When CaSrTi2O6 (space group P4/mmm) is calculated with MACE-MPA-0+D3(BJ) (machine-learned potential), the average volume per atom is 11.8 A^3/atom.
When Li5PH2 (space group P4/mmm) is calculated with PET-OMat-S+D3(BJ) (machine-learned potential), the average volume per atom is 12.3 A^3/atom.
We ran PET-OMat-S (machine-learned potential) on tetragonal CoFeMnPd (space group P4mm) and found that its average volume per atom is 13.3 A^3/atom.
We ran MACE-MPA-0 (machine-learned potential) on HfO2 (space group Pca21) (at 5 GPa) and found that its average volume per atom is 11.0 A^3/atom. Experiment gives HfO2 (P21/c) at ambient pressure a volume of 11.53 Å³/atom (diffraction).
We ran GGA-PBEsol on orthorhombic PdPtSi (space group Amm2) (-0.8% (001) biaxial strain) and found that its average volume per atom is 14.1 A^3/atom.
We ran SevenNet-l3i5 (machine-learned potential) on HgS (space group P63mc) (-1% uniaxial strain along [11-20]) and found that its average volume per atom is 27.0 A^3/atom. As measured, unstrained HgS (F-43m) has a volume of 25.05 Å³/atom (diffraction).
We ran MACE-MPA-0+D3(BJ) (machine-learned potential) on trigonal In4S2SeTe (space group P3m1) and found that its average volume per atom is 29.8 A^3/atom.
We ran AM05 on monoclinic N5Nb3Ta2 (space group C2/m) and found that its average volume per atom is 10.5 A^3/atom.
When Al4B4P5As3 (space group P3m1) is calculated with WC, the average volume per atom is 16.8 A^3/atom.
When monoclinic Mo4SSe7 (space group Pm) (+1.2% [100] uniaxial strain) is calculated with PET-MAD-S 1.6+D3(BJ) (machine-learned potential), the average volume per atom is 20.6 A^3/atom.
When rhombohedral Ga2InO6Sc (space group R3) (38% unlike-species pairs, R3 ordering) is calculated with PET-OMat-S+D3(BJ) (machine-learned potential), the average volume per atom is 11.1 A^3/atom.
When hexagonal F3MgRb (space group P63/mmc) is calculated with GGA-PBEsol, the average volume per atom is 14.0 A^3/atom.
When rhombohedral AlAsGaN (space group R3m) is calculated with r²SCAN, the average volume per atom is 16.6 A^3/atom.
We ran PBE+D3(BJ) on tetragonal CdCu2O6Sn3 (space group P4mm) and found that its average volume per atom is 14.7 A^3/atom.
When orthorhombic PdPtSi2 (space group Pmn21) (+2.4% [100] uniaxial strain) is calculated with revPBE, the average volume per atom is 15.6 A^3/atom.
When tetragonal AlGaP2 (space group P-4m2) is calculated with GGA-PBE, the average volume per atom is 20.9 A^3/atom.